Within DFT (r2SCAN), LaYO4 (space group No. 1) is found to have a lattice constant a of 5.567 Å, a lattice constant b of 5.583 Å, a lattice constant c of 5.828 Å, a density of 5.696 g/cm³, a mean distance to the nearest neighbour of 2.002 Å and a shortest distance from Y to its first shell of neighbours of 2.211 Å.
Ag2CdSiSe3Te (space group No. 8) (-1.5% (100) biaxial strain) was studied in SOGGA, where its energy relative to the unstrained cell equals 2.263 meV/atom and its mean in-plane stress, positive in tension equals -0.857 GPa.
Within DFT (r2SCAN), Sc3Ag2Zn3 (space group No. 189) is found to have a computed band gap of 0.00 eV.
Within DFT-PBEsol, Si2CGe (space group No. 25) (-2.25% uniaxial strain parallel to [010]) (remark: doubtful) is found to have an electron-phonon coupling constant λ of 0.272 and an electrons' mean free path at 300 K of 10.92 nm.
Within DFT-PBEsol, La2PtAl (space group No. 38) is found to have a lattice constant a of 4.239 Å, a lattice constant b of 4.600 Å, a lattice constant c of 10.63 Å, a density of 8.008 g/cm³ and a mean distance to the nearest neighbour of 2.797 Å.
Within r²SCAN+rVV10, Ba2MgAgAu4Zn4 (space group No. 12) is found to have a density of states within about 0.4 eV of the Fermi level of 0.409 states/eV per atom.
ZrZn3 (space group P63/mmc) was studied in DFT (r2SCAN), where its lattice constant a equals 5.853 Å, its lattice constant c equals 4.317 Å, its density equals 7.451 g/cm³ and its mean distance to the nearest neighbour equals 2.710 Å.
Within r²SCAN+D4, mercurous nitrite (space group No. 14) is found to have a volume of 16.6 Å³/atom.
Within DFT-PBEsol, CsKIn2Cl6 (space group No. 146) (remark: doubtful: the cell and its end members may not have kept one structure) is found to have an energy of mixing from KInCl3 and CsInCl3 in the R3 structure of 4.424 meV/atom.
Within DFT-PBEsol, WMnAl (space group No. 107) (lattice fixed to that of CrMnAl) (remark: without LO-TO splitting) is found to have a highest zone-center phonon frequency of 444 cm-1.
Sr2Cu2Ag (space group No. 71) was studied in rSCAN, where its density of states within about 0.2 eV of the Fermi level equals 0.549 states/eV per atom.
Within MACE-MPA-0 (machine-learned potential), Sc4Pd3PtZn2 (space group No. 8) is found to have a formation energy of -0.80 eV/atom.
Within DFT-PBEsol, Ca2Pd2Ag (space group No. 71) is found to have a density of states within about 0.2 eV of the Fermi level of 0.329 states/eV per atom, a Drude plasma energy (mean over directions) of 4.722 eV and a resistivity times mean free path, ρλ (mean over directions) of 16.75 10⁻¹⁶ Ω m².
La4Hg3Zn (space group P4/mmm) (at 8 GPa) was studied in DFT-PBEsol (remark: without LO-TO splitting), where its highest zone-center phonon frequency equals 147 cm-1.
Within hybrid DFT (HSE06), KTaO3 (space group Pm-3m) is found to have a computed smallest direct gap of 4.235 eV. As measured, it has a smallest direct gap of 4.15 eV (295 K, spectroscopic ellipsometry).
ordered BeSe0.5Te0.5 (space group No. 122) (+0.75% (100) biaxial strain) was studied in OFR2, where its energy relative to the unstrained cell equals 0.788 meV/atom and its mean in-plane stress, positive in tension equals 0.882 GPa.
Within DFT (r2SCAN), Zn2Cd2SSeTe2 (space group No. 42) is found to have a volume of 27.7 Å³/atom.
Within PET-MAD-S 1.6 (machine-learned potential), CdMg3S2Te2 (space group Pm) is found to have a volume of 28.4 Å³/atom.
Within BEEF-vdW, CsLiGeF6 (space group No. 149) is found to have a mean electron effective mass of 0.68 m_e.
Within MS0, Hf2V3Pt (space group No. 166) (remark: doubtful: it includes the strain energy of another functional's geometry) is found to have a formation energy of -0.51 eV/atom.
Within DFT (LDA), SnGeTe3 (space group R-3) (remark: doubtful: it includes the strain energy of another functional's geometry) is found to have a formation energy of 0.01 eV/atom.
zinc-blende SiGe (space group F-43m) was studied in DFT (r2SCAN), where its computed band gap equals 0.77 eV. Experimentally, Si0.5Ge0.5 (alloy, amorphous) has an optical gap of 1.43 eV (film, hydrogenated a-Si,Ge:H, about 50 at.% Ge, magnetron sputtered, Tauc plot).
Within HISS, Cu3Al5 (space group No. 38) is found to have a density of states within about 0.2 eV of the Fermi level of 0.224 states/eV per atom.
Ag2MnSnSe4 (space group No. 121) was studied in SevenNet-l3i5 (machine-learned potential), where its shear modulus (Hill average) equals 10.68 GPa, its Young's modulus (Hill average) equals 29.63 GPa, its elastic constant C11 equals 49.01 GPa, its elastic constant C12 equals 39.82 GPa, its elastic constant C13 equals 40.45 GPa and its elastic constant C33 equals 59.81 GPa.
NaLi3Be2S4 (space group No. 8) was studied in optB88-vdW (remark: doubtful: it includes the strain energy of another functional's geometry), where its formation energy equals -1.34 eV/atom.
Within BEEF-vdW, TaMn4Ru (space group No. 216) (+1% (111) biaxial strain) is found to have a computed band gap of 0.00 eV.
Nb3Pd (space group No. 223) was studied in DFT-PBEsol, where its density of states within about 0.4 eV of the Fermi level equals 1.116 states/eV per atom, its shear modulus (Hill average) equals 75.51 GPa, its Young's modulus (Hill average) equals 201.6 GPa, its elastic constant C11 equals 367.5 GPa, its elastic constant C12 equals 121.5 GPa and its elastic constant C44 equals 53.88 GPa.
CaNi2InZn2 (space group No. 164) was studied in hybrid DFT (HSE06), where its computed band gap equals 0.00 eV.
Within PBE0, delafossite copper indium oxide (space group No. 166) ([0001]–[1-100] shear strain: +3.6%) (remark: without LO-TO splitting) is found to have a highest zone-center phonon frequency of 677 cm-1. As measured, unstrained CuInO2 (3-layer polytype, R-3m) has a highest zone-centre phonon of 678 cm⁻¹ (powder, Raman).
nickel monosilicide (space group No. 12) was studied in DFT (r2SCAN), where its mean distance from the Ni site to its 4 nearest neighbours equals 2.290 Å.
ZnGa2STe2Se (space group P1) (-1.6% biaxial strain in the (100) plane) was studied in r²SCAN0, where its computed smallest direct gap equals 2.786 eV.
NbRuPtAl (space group No. 119) was studied in hybrid DFT (HSE06), where its density of states within about 0.2 eV of the Fermi level equals 0.138 states/eV per atom, its shear modulus (Hill average) equals 86.59 GPa, its Young's modulus (Hill average) equals 232.2 GPa, its elastic constant C11 equals 304.6 GPa, its elastic constant C12 equals 233.8 GPa and its elastic constant C13 equals 178.5 GPa.